Simulation summary

TaWN₂ (Imm2) ((001) in-plane biaxial strain of +0.5%) was studied in DFT (PBE), where its lattice parameter a equals 2.939 Å, its b lattice parameter equals 5.806 Å, its lattice constant c equals 5.026 Å, its D_calc equals 15.21 g/cm³, its mean distance to the closest neighbouring atom equals 2.209 Å and its shortest center-to-vertex distance in the Ta coordination polyhedron equals 2.221 Å. Within DFT (PBE), a 2D slab of LaBr₂ (lanthanum dibromide) is found to have an electronic DOS in a window of about ±0.2 eV centered on the Fermi energy of 1.522 states/eV per atom. Experiment gives unstrained NaMnO2 (P-1) an ordered moment of 2.92 μB (for Mn, neutron powder diffraction). NaMnO2 (P-1) (-1.2% biaxial strain in the (001) plane) was studied in DFT-LDA, where its highest spin magnetic moment among all atomic sites equals 3.709 Bohr magnetons. Within PBE+D3(BJ), H₄MgCdO₄ (C2/m) is found to have a calculated band gap of 2.4 eV. Measurements on HgS (F-43m) find a C11 of 81.3 GPa (β, 300 K), a C12 of 62.2 GPa (cubic) and a C44 of 26.4 GPa (cubic). Within DFT (PBEsol), metacinnabar (mercury sulfide) is found to have a VRH shear modulus G of 15.66 GPa, an aggregate Young's modulus Y (VRH) of 43.22 GPa, an elastic stiffness constant C11 of 70.82 GPa, an elastic stiffness constant C12 of 54.86 GPa, an elastic stiffness constant C44 of 24.52 GPa and a Poisson's ratio from the Hill-averaged bulk and shear moduli of 0.380. Within DFT (PBEsol), InGa₄AsSb₄ (R3m) ((0001) in-plane biaxial strain of +1%) is found to have a lattice parameter a of 4.362 Å, a lattice constant c of 52.77 Å, a D_calc of 5.474 g/cm³, a mean distance to the closest neighbouring atom of 2.637 Å, a shortest center-to-vertex distance in the As coordination polyhedron of 2.606 Å and a longest As–X distance (X = first-shell neighbor) of 2.633 Å. NaAuBr2 (R-3m) (at 1 GPa) was studied in WC, where its CBM effective mass equals 0.23 m₀. SnSi₂O₆ (C2) ((100) in-plane biaxial strain of +2.4%, no out-of-plane cell relaxation) was studied in HSE06@PBE, where its calculated minimum direct energy gap equals 5.375 eV.